{"compound": "trigonal Sr2MgH6", "space_group": "P-3", "method": "DFT-r2SCAN", "density [g/cm³]": 3.10, "cohesive energy [eV/atom]": 2.69}
{"compound": "4H-SiC, doped with 10^18.3 cm⁻³ Al, grown at 1700 °C with anion share 1 and 10^−1 bar of hydrogen, annealed at 1200 °C", "method": "HSE06 defect energies in mass action", "remark": "hydrogen from H2 or its compound with the anion, whichever gives it the lower chemical potential", "log10 of the holes per cm³": 17.26, "log10 of the compensating charge per cm³": 12.62, "log10 of the solubility per cm³": 19.65, "supersaturation [eV]": -0.992}
{"compound": "tetragonal LiAl2PN4", "space_group": "I-42m", "method": "DFT-r2SCAN", "net moment [μB per atom]": 0.00}
{"compound": "defect in Si with 1 extra C and 2 extra Si (q = +2, structure 935428)", "method": "PBEsol", "energy from the start [eV]": -2.46}
{"compound": "WIr2", "space_group": "C2/c", "method": "DFT-r2SCAN", "volume [Å³ per atom]": 14.7}
{"compound": "Ca3NiCu2", "space_group": "C2/c", "method": "DFT-r2SCAN", "volume [Å³ per atom]": 22.8}
{"compound": "GaAs with 10^17 tin dopant atoms per cubic centimetre, synthesized at 800 °C with the anion share set to 0.5", "method": "r2SCAN", "remark": "in holes, at the solubility limit", "log10 of the doping limit per cm³": 4.352}
{"compound": "trigonal SrCd2I6", "space_group": "P-31m", "method": "DD-RSH-CAM with spin-orbit coupling", "calculated band gap [eV]": 4.25}
{"compound": "ilmenite-type NaMgCl3", "method": "DFT-r2SCAN", "density [g/cm³]": 2.26, "energy above competing phases [meV/atom]": 7, "cohesive energy [eV/atom]": 3.46}
{"compound": "tetragonal uranium oxysulfide", "space_group": "P4/nmm", "method": "PET-OMat, on slabs that it relaxed and DFT didn't", "mean surface energy of the equilibrium shape, from slabs that a learned potential alone relaxed [J/m²]": 0.60, "share of the equilibrium shape on its main form of face, from slabs that a learned potential alone relaxed [%]": 48, "flatness of the equilibrium shape, from slabs that a learned potential alone relaxed": 1.93, "elongation of the equilibrium shape, from slabs that a learned potential alone relaxed": 1, "sphericity of the equilibrium shape, from slabs that a learned potential alone relaxed": 0.83}
{"compound": "cubic Sr2PdAu", "space_group": "Fm-3m", "system": "(110)-oriented surface", "method": "DFT-r2SCAN", "surface energy [J/m²]": 0.60}
{"compound": "orthorhombic barium cyanamide", "space_group": "Pnnm", "system": "(010)-oriented surface", "method": "r2SCAN+rVV10", "ionization potential [eV]": 4.28}
{"compound": "monoclinic Rb2CaHf11N16", "space_group": "P2/m", "method": "DFT-HSE06", "calculated band gap [eV]": 0.75}
{"compound": "trigonal Mo3O2S6", "space_group": "P321", "method": "r2SCAN+D4", "net moment [μB per atom]": 0.00}
{"compound": "tetragonal CaPd6Pb", "space_group": "P4/mmm", "method": "DFT-r2SCAN", "density [g/cm³]": 10.82, "energy above competing phases [meV/atom]": 28, "cohesive energy [eV/atom]": 4.10, "states at Fermi level [per eV per atom]": 0.44}
{"compound": "orthorhombic lithium aluminum selenide", "space_group": "Pna21", "measured": "band gap 3.6 eV (powder, optical band gap)", "method": "DFT-HSE06", "calculated least direct gap [eV]": 4.17}
{"compound": "orthorhombic LiInF4", "space_group": "Pbcn", "system": "(010)-oriented surface, against: InP", "method": "r2SCAN+rVV10", "semilocal ionisation energy [eV]": 9.48, "semilocal electron affinity [eV]": 4.30}
{"compound": "orthorhombic ZrPdSb", "space_group": "Pnma", "method": "DFT-r2SCAN", "energy of formation [eV per atom]": -0.80}
{"compound": "tetragonal RbRh2As2", "space_group": "I4/mmm", "system": "(001)-oriented surface", "method": "DFT-PBE", "surface energy [J/m²]": 0.27}
{"compound": "Th3Si5Te", "space_group": "Ama2", "method": "r2SCAN+rVV10", "net moment [μB per atom]": 0.00}
{"compound": "trigonal lithium aluminate", "space_group": "P-3m1", "method": "GW (G0W0@r2SCAN)", "calculated band gap [eV]": 9.88}
{"compound": "tetragonal Pt5AgP", "space_group": "P4/mmm", "method": "DFT-r2SCAN", "volume [Å³ per atom]": 15.5}
{"compound": "rhombohedral UPt3", "space_group": "R-3m", "measured": "UPt3 (hexagonal, P63/mmc): ordered moment 0.03 μB (single crystal, for U, neutron diffraction)", "method": "DFT-r2SCAN", "largest atomic moment [μB]": 1.89, "magnetisation [T]": 0.34, "size of the spin polarisation at Fermi level [%]": 88, "lead of parallel spins over the best other order [meV per magnetic atom]": 22}
{"compound": "orthorhombic BaYPd2", "space_group": "Pmmn", "method": "DFT-r2SCAN", "net moment [μB per atom]": 0.00}
{"compound": "ReSiB2P3", "space_group": "P63mc", "method": "HSE06 with spin-orbit coupling", "calculated band gap [eV]": 0.85}
{"compound": "cubic AcIr2", "space_group": "Fd-3m", "system": "(111)-oriented surface, alternative termination", "method": "DFT-PBE", "surface energy [J/m²]": 1.44}
{"compound": "YbTe", "space_group": "Fm-3m", "system": "no spin", "method": "r2SCAN+rVV10", "energy of formation [eV per atom]": -1.84}
{"compound": "La3Ni4Ge2Si2", "space_group": "I4/mmm", "method": "r2SCAN+rVV10", "energy of formation [eV per atom]": -0.73}
{"compound": "tetragonal ZrPtAu", "space_group": "I4mm", "method": "r2SCAN+rVV10", "volume [Å³ per atom]": 17.9}
{"compound": "trigonal PbNbS2", "space_group": "P3m1", "method": "DFT-r2SCAN", "net moment [μB per atom]": 0.01}
{"compound": "CsRb3Nb4Cl24", "space_group": "P2", "method": "DFT-r2SCAN", "density [g/cm³]": 2.91, "energy above competing phases [meV/atom]": 0, "cohesive energy [eV/atom]": 3.63}
{"compound": "ZrBrCl", "space_group": "P-3m1", "method": "HSE06+D3", "energy of formation [eV per atom]": -1.71}